{"formula": "Li6CoMnN4", "sg": "I222", "case": "+1.5% biaxial strain in the (001) plane, other dimensions held", "xc": "AM05", "remark": "doubtful", "density of states within about 0.4 eV of the Fermi energy [states/eV per atom]": 0.407}
{"formula": "PbGeP2", "sg": "R3m", "case": "at 1.5 GPa", "xc": "rev-vdW-DF2", "mean atomic volume [Å³/atom]": 26.2}
{"formula": "CsCl-type TiRu", "xc": "DFT (PBEsol)", "density of states within about 0.2 eV of the Fermi energy [states/eV per atom]": 0.263, "average Fermi velocity [10⁵ m/s]": 6.617}
{"formula": "cubic perovskite lead metastannate", "sg": "Pm-3m", "xc": "BLYP", "calculated electronic band gap [eV]": 0.63, "experimental value": "PbSnO3 (Fd-3m): band gap 2.8 eV (powder, UV-vis diffuse reflectance)"}
{"formula": "zinc germanium dinitride (ZnGeN2)", "sg": "P3m1", "xc": "DFT-LDA", "remark": "doubtful: it includes the strain energy of another functional's geometry", "total energy with respect to the Pna21 structure [meV per atom]": 195.0}
{"formula": "InBSb2", "sg": "P3m1", "case": "at 1.5 GPa", "xc": "DFT (PBE)", "mean atomic volume [Å³/atom]": 25.7}
{"formula": "Co2Pt2PdNi", "sg": "C2/m", "case": "-0.5% biaxial strain in the (001) plane", "xc": "DFT (PBE)", "calculated electronic band gap [eV]": 0.00}
{"formula": "Ca2VGe2O8", "sg": "P4bm", "xc": "PBE+U", "lattice constant a [Å]": 8.573, "lattice constant c [Å]": 5.185}
{"formula": "Li7HfO6", "sg": "R3", "xc": "DFT (PBEsol)", "mean atomic volume [Å³/atom]": 9.5}
{"formula": "Ti3ScN", "sg": "Pm-3m", "case": "at 1.5 GPa", "xc": "DFT (PBEsol)", "density of states within about 0.2 eV of the Fermi energy [states/eV per atom]": 1.103}
{"formula": "NbSi7C8", "sg": "Cm", "xc": "DFT (PBEsol)", "mean atomic volume [Å³/atom]": 10.8}
{"formula": "CuO", "sg": "P42/mmc", "case": "+3% biaxial strain in the (001) plane, other dimensions held", "xc": "PBEsol+D3(BJ)", "density of states within about 0.2 eV of the Fermi energy [states/eV per atom]": 0.554, "average Fermi velocity [10⁵ m/s]": 3.026}